{"compound": "Ba2CaMnO6", "space_group": "Fm-3m", "method": "DFT (r2SCAN)", "volume [A^3/atom]": 14.0}
{"compound": "ScRhGe", "space_group": "P-62m, hexagonal", "system": "+0.8% [11-20] uniaxial strain", "method": "HISS", "volume [A^3/atom]": 16.2}
{"compound": "SrAuP", "space_group": "P-6m2, hexagonal", "method": "DFT (r2SCAN)", "volume [A^3/atom]": 23.2}
{"compound": "LaInTeSe", "space_group": "Pm, monoclinic", "method": "PET-MAD-S 1.6 (machine-learned potential)", "volume [A^3/atom]": 29.6}
{"compound": "Zr2CuAsP", "space_group": "P3m1, trigonal", "system": "at 5 GPa", "method": "hybrid DFT (HSE06)", "volume [A^3/atom]": 16.5}
{"compound": "MgHg4Zn2Te7", "space_group": "Imm2", "method": "SG4", "volume [A^3/atom]": 32.4}
{"compound": "ScTiNO2", "space_group": "Imma", "method": "DFT (PBEsol)", "volume [A^3/atom]": 10.6}
{"compound": "B2 TaRu", "space_group": "Pm-3m", "method": "DFT-LDA", "volume [A^3/atom]": 15.2, "experiment": "volume = 16.19 Å³/atom (diffraction)"}
{"compound": "LaIrSbO6", "space_group": "P312", "system": "-4.5% biaxial strain in the (0001) plane", "method": "DFT (PBEsol)", "volume [A^3/atom]": 13.4}
{"compound": "La3AuO6", "space_group": "P2/m", "method": "vdW-DF2", "volume [A^3/atom]": 16.9}
{"compound": "HfTi3CrC5", "space_group": "R3m, rhombohedral", "method": "DFT (PBEsol)", "volume [A^3/atom]": 10.0}
{"compound": "In2CuMnS4", "space_group": "Amm2, orthorhombic", "method": "DFT (PBEsol)", "volume [A^3/atom]": 21.8}
{"compound": "Sc2Fe4SiGeC2", "space_group": "Amm2", "method": "hybrid DFT (HSE06)", "volume [A^3/atom]": 12.0}
{"compound": "MgHg2Zn2Te5", "space_group": "C2221, orthorhombic", "method": "hybrid DFT (HSE06)", "volume [A^3/atom]": 32.4}
{"compound": "manganese distannide", "space_group": "I4/mcm, tetragonal", "method": "DFT (PBEsol)", "volume [A^3/atom]": 18.8, "experiment": "volume = 20.13 Å³/atom (diffraction)"}
{"compound": "TiPt7", "space_group": "I4/mmm, tetragonal", "system": "+1% biaxial strain parallel to (001)", "method": "PET-OMat-S (machine-learned potential)", "volume [A^3/atom]": 15.6}